Computed values

Q: What does DFT-PBEsol give for AuSn<sub>2</sub>Sb [R-3m, No. 166] (+3% biaxial strain parallel to (0001), zero out-of-plane strain) (remark: without LO-TO splitting)?
A: The highest zone-center phonon is 104 cm-1.

Task: estimate the DFT-PBEsol result for LaCu<sub>2</sub>GeSi [I4mm, No. 107] (remark: without LO-TO splitting).
Answer: highest zone-center phonon 324 cm-1

Q: What does DFT-HSE06 give for W<sub>2</sub>Co [I4/mcm, No. 140] (remark: without LO-TO splitting)?
A: The highest zone-center phonon is 389 cm-1.

Q: What does PET-OMAD-S (machine-learned potential) give for Cs<sub>2</sub>PtS<sub>2</sub> [Immm, No. 71] (remark: without LO-TO splitting)?
A: The highest zone-center phonon is 340 cm-1.

Task: estimate the PET-OMAD-S (machine-learned potential) result for NbW4Mo [C2/m] (at 4 GPa) (remark: without LO-TO splitting).
Answer: highest zone-center phonon 268 cm-1

Task: estimate the MACE-MPA-0 (machine-learned potential) result for RuAg<sub>4</sub> [R-3m, No. 166] (cell parameters taken from RuPt<sub>4</sub>) (remark: without LO-TO splitting).
Answer: highest zone-center phonon 214 cm-1

Q: What does SevenNet-0 (machine-learned potential) give for RbK2ReO4 [I-4] (+1.6% biaxial strain in the (001) plane) (remark: without LO-TO splitting)?
A: The highest zone-center phonon is 748 cm-1.

Q: What does AM05 give for stannite-type Cu<sub>2</sub>HgGeS<sub>4</sub> (remark: without LO-TO splitting)?
A: The highest zone-center phonon is 368 cm-1.

Task: estimate the PET-OMAD-S (machine-learned potential) result for Ti<sub>4</sub>TaV<sub>3</sub>Mn<sub>2</sub> [Amm2, No. 38] (under uniaxial strain of +3% in the [100] direction) (remark: without LO-TO splitting).
Answer: highest zone-center phonon 297 cm-1

Task: estimate the PET-MAD-S 1.6 (machine-learned potential) result for ZrPdSn [F-43m] (+2% biaxial strain in the (111) plane, other dimensions held) (remark: without LO-TO splitting).
Answer: highest zone-center phonon 190 cm-1

Q: What does HSE06+D3(BJ) give for SnPtS<sub>3</sub>Se [Cm, No. 8] (under uniaxial strain of +1% in the [001] direction) (remark: without LO-TO splitting)?
A: The highest zone-center phonon is 347 cm-1.

Q: What does SevenNet-0 (machine-learned potential) give for AgCu7 [P4/mmm] (remark: without LO-TO splitting)?
A: The highest zone-center phonon is 232 cm-1.

Q: What does rVV10 give for NO<sub>2</sub> [P-1, No. 2] (remark: without LO-TO splitting)?
A: The highest zone-center phonon is 1646 cm-1.
When NO2 (Im-3) is measured, the highest zone-centre phonon is 1724 cm⁻¹ (Raman).

Task: estimate the DFT-PBEsol result for CdBiSbTe [R3m, No. 160] (remark: without LO-TO splitting).
Answer: highest zone-center phonon 164 cm-1

Q: What does DFT-PBEsol give for L12 Pd3Sn [Pm-3m] (remark: without LO-TO splitting)?
A: The highest zone-center phonon is 210 cm-1.

Q: What does DFT (LDA) give for Al<sub>4</sub>P<sub>3</sub>As [R-3m, No. 166] (remark: without LO-TO splitting)?
A: The highest zone-center phonon is 356 cm-1.

Q: What does DFT-HSE06 give for VWAuPt [Pmmm, No. 47] (cell parameters taken from VWRhPt) (remark: without LO-TO splitting)?
A: The highest zone-center phonon is 263 cm-1.

Task: estimate the DFT-PBEsol result for D022-Mn3Ga [I4/mmm] (+2% uniaxial strain along [001]) (remark: without LO-TO splitting).
Answer: highest zone-center phonon 271 cm-1

Task: estimate the DFT-PBEsol result for Mg<sub>4</sub>Rh<sub>3</sub>Ir [R-3m, No. 166] (remark: without LO-TO splitting).
Answer: highest zone-center phonon 327 cm-1

Q: What does DFT-r2SCAN give for Na<sub>4</sub>RaP<sub>2</sub> [R-3m, No. 166] (uniaxially strained by -3% along [1-100], zero transverse strain) (remark: without LO-TO splitting)?
A: The highest zone-center phonon is 266 cm-1.

Q: What does DFT-r2SCAN give for SrMgAu<sub>2</sub>In<sub>2</sub> [P-3m1, No. 164] (remark: without LO-TO splitting)?
A: The highest zone-center phonon is 190 cm-1.

Q: What does vdW-DF-cx give for NiSe<sub>2</sub> [P-3m1, No. 164] (under biaxial strain of +2.4% in the (0001) plane) (remark: without LO-TO splitting)?
A: The highest zone-center phonon is 240 cm-1.

Q: What does PET-MAD-S 1.6 (machine-learned potential) give for In3AlBi4 [Pm, monoclinic] (remark: without LO-TO splitting)?
A: The highest zone-center phonon is 268 cm-1.

Task: estimate the PET-OMAD-S+D3(BJ) (machine-learned potential) result for CTe2 [R-3c] (remark: without LO-TO splitting).
Answer: highest zone-center phonon 1009 cm-1

Task: estimate the DFT-HSE06 result for Sc<sub>2</sub>Au<sub>4</sub>Cu<sub>2</sub>B [I4/mmm, No. 139] (remark: without LO-TO splitting).
Answer: highest zone-center phonon 523 cm-1

Task: estimate the DFT-PBEsol result for Y<sub>2</sub>RuPtZn [Imm2, No. 44] (remark: without LO-TO splitting).
Answer: highest zone-center phonon 231 cm-1

Task: estimate the DFT-PBEsol result for Mg<sub>6</sub>TiO<sub>8</sub> [Fm-3m, No. 225] (remark: without LO-TO splitting).
Answer: highest zone-center phonon 650 cm-1

Q: What does DFT-HSE06 give for delta′-NbN (uniaxially strained by +1.6% along [0001], zero transverse strain) (remark: without LO-TO splitting)?
A: The highest zone-center phonon is 672 cm-1.

Q: What does HSE06+D3(BJ) give for PtSe2 [R-3m] (remark: without LO-TO splitting)?
A: The highest zone-center phonon is 246 cm-1.

Task: estimate the DFT-HSE06 result for LaPtSi [I4<sub>1</sub>md, No. 109] (under biaxial strain of -0.5% in the (001) plane) (remark: without LO-TO splitting).
Answer: highest zone-center phonon 326 cm-1

Task: estimate the DFT-PBEsol result for KAuO<sub>2</sub> [Cmcm, No. 63] (remark: without LO-TO splitting).
Answer: highest zone-center phonon 605 cm-1

Q: What does DFT-r2SCAN give for SnGeO<sub>4</sub> [Pnc2, No. 30] (remark: without LO-TO splitting)?
A: The highest zone-center phonon is 779 cm-1.